Computed values

(100) ordered Ga0.2Al0.8As0.6Sb0.4 surface (I-4m2, no. 119), film thickness 6.2 Å by HISS -> calculated minimum direct energy gap 1.022 eV
CuP2BiSe6 (R-3, no. 148) by HSE06+D3 -> calculated minimum direct energy gap 2.348 eV; vs experiment: CuP2BiSe6 (P-31c): band gap 1.2 eV (powder, 295 K, diffuse reflectance)